PdS6Ta2 (C2/m)
functional: r2SCAN+D3(BJ)
a-axis lattice constant: 11.84 Å
b: 3.275 Å
lattice constant c: 9.965 Å
measured: a = 11.787, b = 3.272, c = 9.971 Å (diffraction, on the paper's own axes)